With PBEsol, we obtain for ZrNi$_4$Ga (#216) a lowest optical phonon at the zone centre (negative if imaginary) of -25.21 cm⁻¹.
With PET-MAD-S 1.6 (machine-learned potential), we obtain for WVRu$_6$ (#187) a lowest optical phonon at the zone centre (negative if imaginary) of 85.97 cm⁻¹.
Calculations on sodium hexafluorotitanate (#162) with PBEsol yield a lowest optical phonon at the zone centre (negative if imaginary) of 47.72 cm⁻¹, a mean electronic relative permittivity of 2.240, a long-wavelength refractive index (mean over directions) of 1.497 and a birefringence (extraordinary less ordinary index) of 0.014. Measurements on Na2TiF6 (hexagonal, P321) find a refractive index of 1.419 (at 589 nm, in the basal plane).
With SevenNet-0 (machine-learned potential), we obtain for Zr$_2$PtAl$_3$ (#156) a lowest optical phonon at the zone centre (negative if imaginary) of 33.88 cm⁻¹.
Calculations on MgHf$_2$C (#166) with PET-OMAD-S (machine-learned potential) yield a lowest optical phonon at the zone centre (negative if imaginary) of 131.2 cm⁻¹.
With r2SCAN+rVV10, we obtain for ZrTaSe$_2$Te$_2$ (#156) (fixed ZrPtSe$_2$Te$_2$ cell) a lowest optical phonon at the zone centre (negative if imaginary) of 36.47 cm⁻¹.
With r2SCAN, we obtain for Mg$_2$Zn$_3$S$_2$Se$_3$ (#160) a lowest optical phonon at the zone centre (negative if imaginary) of 37.84 cm⁻¹.
With PET-MAD-S 1.6 (machine-learned potential), we obtain for KInF2Cl2 (P4/mmm) a lowest optical phonon at the zone centre (negative if imaginary) of 60.19 cm⁻¹.
With r2SCAN, we obtain for Al$_2$Se$_5$ (#87) (-1% equibiaxial strain in (001)) a lowest optical phonon at the zone centre (negative if imaginary) of 97.83 cm⁻¹, a mean electronic relative permittivity of 8.373, a long-wavelength refractive index (mean over directions) of 2.893 and a birefringence (extraordinary less ordinary index) of -0.739.
Calculations on Pb5CdS6 (P-3m1) with PBEsol yield a lowest optical phonon at the zone centre (negative if imaginary) of 30.39 cm⁻¹.
With PBEsol, we obtain for LiCuIn$_2$Te$_4$ (#121) a lowest optical phonon at the zone centre (negative if imaginary) of 42.78 cm⁻¹.
Calculations on YVSe$_4$ (#88) with AM05 yield a lowest optical phonon at the zone centre (negative if imaginary) of 31.96 cm⁻¹.
Calculations on Ba$_2$PtAu (#38) with PBEsol yield a lowest optical phonon at the zone centre (negative if imaginary) of 53.28 cm⁻¹.
Calculations on tetragonal calcium tungstate (at 12 GPa) with PET-OMat-S (machine-learned potential) yield a lowest optical phonon at the zone centre (negative if imaginary) of 43.76 cm⁻¹.
Calculations on NbPt2 (I4/mmm) with PBEsol yield a lowest optical phonon at the zone centre (negative if imaginary) of 111.5 cm⁻¹.
Calculations on MgPtPd$_2$ (#123) (-1% equibiaxial strain in (001)) with HSE06 yield a lowest optical phonon at the zone centre (negative if imaginary) of 124.2 cm⁻¹.
Calculations on Al$_4$PAs$_2$Sb (#160) (at 3 GPa) with r2SCAN yield a lowest optical phonon at the zone centre (negative if imaginary) of 50.44 cm⁻¹, a mean lattice thermal conductivity at 300 K of 36.26 W/(m K), a lattice thermal conductivity across the c axis at 300 K of 43.82 W/(m K) and a mean lattice thermal conductivity at 300 K with a single isotope of each element of 36.63 W/(m K).
With PET-OMAD-S (machine-learned potential), we obtain for tetragonal copper cadmium germanium selenide (-3.6% equibiaxial strain in (001)) a lowest optical phonon at the zone centre (negative if imaginary) of 44.65 cm⁻¹.
Calculations on Mg$_3$Ru$_2$Ag (#123) with SevenNet-l3i5 (machine-learned potential) yield a lowest optical phonon at the zone centre (negative if imaginary) of 73.00 cm⁻¹.
With r2SCAN, we obtain for orthorhombic lanthanum scandate (#62) a lowest optical phonon at the zone centre (negative if imaginary) of 91.65 cm⁻¹, a mean electronic relative permittivity of 4.629 and a long-wavelength refractive index (mean over directions) of 2.152. In experiments on LaScO3 (Pnma), the refractive index is 2.15 (film, ellipsometry at 400 nm).
Calculations on Mg2Hg2S3Se (R3m) with PET-OMat-S (machine-learned potential) yield a lowest optical phonon at the zone centre (negative if imaginary) of 21.50 cm⁻¹.
Calculations on AgNaCdSiS$_4$ (#82) (fixed AgCuCdSiS$_4$ cell) with PBEsol yield a lowest optical phonon at the zone centre (negative if imaginary) of -35.32 cm⁻¹, a mean electronic relative permittivity of 5.831, a long-wavelength refractive index (mean over directions) of 2.415 and a birefringence (extraordinary less ordinary index) of -0.086.
With PET-OMAD-S (machine-learned potential), we obtain for β-PbO2 (P42/mnm) (-2.4% biaxial strain in the (100) plane) a lowest optical phonon at the zone centre (negative if imaginary) of 82.93 cm⁻¹.
Calculations on Sr$_2$CdO$_3$ (#71) with MACE-MPA-0 (machine-learned potential) yield a lowest optical phonon at the zone centre (negative if imaginary) of 88.40 cm⁻¹.
With HSE06, we obtain for Y$_3$GaO$_6$ (#36) (at 12 GPa) a lowest optical phonon at the zone centre (negative if imaginary) of 97.25 cm⁻¹.
With HSE06, we obtain for LaCr2Si2C (P4/mmm) (+0.5% uniaxial strain along [001]) a lowest optical phonon at the zone centre (negative if imaginary) of 169.3 cm⁻¹.
Calculations on InGaAl2N4 (I-42m) (-2.4% biaxial strain in the (001) plane) with r2SCAN yield a lowest optical phonon at the zone centre (negative if imaginary) of 181.3 cm⁻¹.
With r2SCAN, we obtain for HfNb$_2$Mo (#123) ([001], [100] shear strain component = +1.5%) a lowest optical phonon at the zone centre (negative if imaginary) of 102.2 cm⁻¹.
With PBEsol, we obtain for Nb$_6$PtAl (#200) a lowest optical phonon at the zone centre (negative if imaginary) of 75.02 cm⁻¹.
Calculations on LuInSe$_2$ (#160) with r2SCAN yield a lowest optical phonon at the zone centre (negative if imaginary) of 37.59 cm⁻¹.
With LDA, we obtain for Cd4ZnS5 (I-4m2) a lowest optical phonon at the zone centre (negative if imaginary) of 41.75 cm⁻¹.
Calculations on GaAlB$_2$Sb$_4$ (#8) with PBEsol yield a lowest optical phonon at the zone centre (negative if imaginary) of 44.83 cm⁻¹.